First-principles data

* K2GeCl6 in I4/m, +1.5% shear strain between [100] and [001]: GW (G0W0 from PBEsol) calculated band gap 4.58 eV
* Y6Ge3Se2S in C2/m, -0.75% equibiaxial strain in (001): HSE06 calculated band gap 0.00 eV
* InAlNSb in R3m: PBEsol calculated band gap 0.00 eV
* Ge3S2Se3Te in P3m1, on the lattice of Hf3S2Se3Te: HSE06 calculated band gap 0.00 eV
* SnSrC in P4/nmm, keeping the SrSnN lattice: r2SCAN+rVV10 calculated band gap 0.00 eV
* ordered WSe1.5Te0.5 in Cm: HSE06+D3(BJ) calculated band gap 1.17 eV
* AgAt in F-43m: PBEsol calculated band gap 0.29 eV
* rutile SnO2 in P4_2/mnm, +1.5% equibiaxial strain in (100): MGGAC calculated band gap 2.08 eV; vs experiment: unstrained SnO2 (P42/mnm): band gap 3.6 eV (300 K, optical)
* AgCuB2S4 in I-4, +2.4% biaxial strain in (100), no Poisson relaxation: HSE06 calculated band gap 3.03 eV
* fcc Y in Fm-3m: r²SCAN calculated band gap 0.00 eV; vs experiment: Y (phase not stated): band gap 0 eV (metallic, no gap)
* wurtzite AlP, -1% equibiaxial strain in (0001): DSH calculated band gap 2.83 eV; vs experiment: unstrained AlP (F-43m): band gap 2.45 eV (300 K, indirect absorption edge)
* BaZn in Cmcm: LDA calculated band gap 0.00 eV
* SnZnHfSc in P4mm: r²SCAN calculated band gap 0.00 eV
* V2MoTe6 in C2/m, -1.5% uniaxial strain along [010]: HISS calculated band gap 0.00 eV
* SnGe7Si4 in P1: N12-SX calculated band gap 1.05 eV
* AlIn3N3As in Cm, keeping the Ga3AlN3As lattice: HSE06 calculated band gap 0.00 eV